{"compound": "BaAlSnH", "space_group": "P3m1, #156", "method": "HSE06", "a-axis lattice constant [Å]": 4.587, "lattice parameter c [Å]": 5.335, "density ρ [g cm⁻³]": 4.852, "mean nearest-neighbour (NN) spacing [Å]": 2.218, "avg. NN distance (Al) [Å]": 1.723}
{"compound": "NbAu2", "space_group": "P6/mmm", "system": "Li substituting for Au, 1 in 18", "method": "r²SCAN", "a-axis lattice constant [Å]": 4.643, "lattice parameter c [Å]": 2.735, "average of the 11 shortest interatomic distances from the doping site [Å]": 2.826, "per-atom volume change ΔV/V0 [%]": -1.090}
{"compound": "t-hafnia", "system": "Te-on-Hf substitution, 1 out of 16", "method": "HSE06", "a-axis lattice constant [Å]": 3.586, "lattice parameter c [Å]": 5.193, "average of the 4 shortest interatomic distances from the doping site [Å]": 2.147, "per-atom volume change ΔV/V0 [%]": 0.669}
{"compound": "YGa5Al", "space_group": "P4/mmm", "method": "r²SCAN", "remark": "doubtful: the k-mesh, or the interpolation on it, may be too coarse", "a-axis lattice constant [Å]": 4.519, "lattice parameter c [Å]": 6.653}
{"compound": "Sr3SiO", "space_group": "Pnma, #62", "method": "HSE06", "a-axis lattice constant [Å]": 7.135, "unit-cell edge length b [Å]": 10.09, "lattice parameter c [Å]": 7.117, "density ρ [g cm⁻³]": 3.981, "mean nearest-neighbour (NN) spacing [Å]": 2.682, "separation of the closest pair of atoms [Å]": 2.555, "measured": "a = 7.12, b = 10.07, c = 7.12 Å (powder X-ray diffraction, on the paper's own axes)"}
{"compound": "A15 trivanadium silicide", "space_group": "Pm-3n, #223", "method": "r²SCAN", "a-axis lattice constant [Å]": 4.682, "measured": "a = 4.725 Å (cubic)"}
{"compound": "Th2N2S", "space_group": "P-3m1, #164", "system": "Br-on-S substitution, 1 out of 6", "method": "r²SCAN", "a-axis lattice constant [Å]": 4.021, "lattice parameter c [Å]": 7.039, "average of the 12 shortest interatomic distances from the doping site [Å]": 3.345, "per-atom volume change ΔV/V0 [%]": 1.388}
{"compound": "TiFeP", "space_group": "P-62m", "method": "r²SCAN", "a-axis lattice constant [Å]": 5.928, "lattice parameter c [Å]": 3.558}
{"compound": "Sc2Pt9Bi", "space_group": "P4/mmm, #123", "system": "Pd-on-Pt substitution (site 3 of 4), 1 out of 18", "method": "GGA-PBEsol", "a-axis lattice constant [Å]": 3.987, "lattice parameter c [Å]": 12.11, "average of the 12 shortest interatomic distances from the doping site [Å]": 2.799, "per-atom volume change ΔV/V0 [%]": -0.050}
{"compound": "TaSn3SSe7", "space_group": "Pm, #6", "system": "Bi-on-Se substitution (site 7 of 7), dopant: Bi, 14.3%", "method": "r²SCAN+D3(BJ)", "a-axis lattice constant [Å]": 6.372, "unit-cell edge length b [Å]": 3.695, "lattice parameter c [Å]": 13.73, "average of the 3 shortest interatomic distances from the doping site [Å]": 3.065, "per-atom volume change ΔV/V0 [%]": 5.459}
{"compound": "Sn5Ge8C", "space_group": "Cm, #8", "system": "Si-on-Sn substitution (site 5 of 5), 1 out of 15", "method": "r²SCAN", "a-axis lattice constant [Å]": 7.144, "unit-cell edge length b [Å]": 4.125, "lattice parameter c [Å]": 23.75, "average of the 4 shortest interatomic distances from the doping site [Å]": 2.409, "per-atom volume change ΔV/V0 [%]": -1.585}
{"compound": "MgAgCuIn", "space_group": "F-43m, #216", "method": "r²SCAN", "a-axis lattice constant [Å]": 6.510, "density ρ [g cm⁻³]": 7.475, "mean nearest-neighbour (NN) spacing [Å]": 2.819, "separation of the closest pair of atoms [Å]": 2.819}
{"compound": "zinc telluride (ZnTe)", "system": "Cl-on-Te substitution, dopant: Cl, 3.7%", "method": "r²SCAN", "a-axis lattice constant [Å]": 6.115, "average of the 4 shortest interatomic distances from the doping site [Å]": 2.656, "per-atom volume change ΔV/V0 [%]": 0.076}
{"compound": "Cu2CdGeTe4", "space_group": "I-42m", "method": "r²SCAN", "a-axis lattice constant [Å]": 6.180, "lattice parameter c [Å]": 12.00, "measured": "a = 6.14 Å (tetragonal, XRD)"}
{"compound": "Ta3In", "system": "(110) surface slab, with a thickness of about 7 Å", "method": "GGA-PBEsol", "a-axis lattice constant [Å]": 4.821, "unit-cell edge length b [Å]": 6.319, "mean nearest-neighbour (NN) spacing [Å]": 2.792, "thickness t measured between outermost atomic centres [Å]": 5.536}
{"compound": "In2GaAlO6", "space_group": "P1", "method": "r²SCAN", "a-axis lattice constant [Å]": 3.123, "unit-cell edge length b [Å]": 6.266, "lattice parameter c [Å]": 6.406}
{"compound": "CrCoB", "space_group": "Fmmm, #69", "method": "GGA-PBEsol", "a-axis lattice constant [Å]": 4.115, "unit-cell edge length b [Å]": 6.939, "lattice parameter c [Å]": 7.336}
{"compound": "chalcopyrite copper gallium disulfide", "system": "Ca-on-Cu substitution, 1 out of 10", "method": "r²SCAN", "a-axis lattice constant [Å]": 5.397, "lattice parameter c [Å]": 10.64, "average of the 4 shortest interatomic distances from the doping site [Å]": 2.647, "per-atom volume change ΔV/V0 [%]": 4.255}
{"compound": "TiMo3Te8", "space_group": "Pmm2", "method": "r²SCAN+rVV10", "a-axis lattice constant [Å]": 3.576, "unit-cell edge length b [Å]": 14.00, "lattice parameter c [Å]": 6.236}
{"compound": "cubic titanium monocarbide", "method": "r²SCAN", "a-axis lattice constant [Å]": 4.333, "density ρ [g cm⁻³]": 4.889, "mean nearest-neighbour (NN) spacing [Å]": 2.167, "mean bond length at the C site for 6-fold coordination [Å]": 2.167, "measured": "a = 4.33 Å (NaCl type, powder, ball-milled 5 h, nominal composition Ti55C45, XRD), density = 4.9 g/cm³ (cubic)"}
{"compound": "SrAlNbO5", "space_group": "C2/c", "system": "Sn substituting for Nb, 1 in 4", "method": "r²SCAN", "a-axis lattice constant [Å]": 6.878, "unit-cell edge length b [Å]": 9.169, "lattice parameter c [Å]": 7.474, "average of the 6 shortest interatomic distances from the doping site [Å]": 2.050, "per-atom volume change ΔV/V0 [%]": 1.046}
{"compound": "ScZn2", "space_group": "P-62m, #189", "method": "r²SCAN", "a-axis lattice constant [Å]": 7.025, "lattice parameter c [Å]": 3.576}
{"compound": "Ti2WMoC3", "space_group": "P1, #1", "system": "Sc-on-Ti substitution (site 2 of 2), 1 out of 8", "method": "r²SCAN", "a-axis lattice constant [Å]": 3.063, "unit-cell edge length b [Å]": 5.298, "lattice parameter c [Å]": 5.275, "average of the 5 shortest interatomic distances from the doping site [Å]": 2.224, "per-atom volume change ΔV/V0 [%]": 1.571}
{"compound": "Cd5Zn5S8Se2", "space_group": "Cm, #8", "system": "Te-on-Se substitution (site 2 of 2), 1 out of 4", "method": "r²SCAN", "a-axis lattice constant [Å]": 29.00, "unit-cell edge length b [Å]": 4.003, "lattice parameter c [Å]": 8.079, "average of the 4 shortest interatomic distances from the doping site [Å]": 2.679, "per-atom volume change ΔV/V0 [%]": 1.170}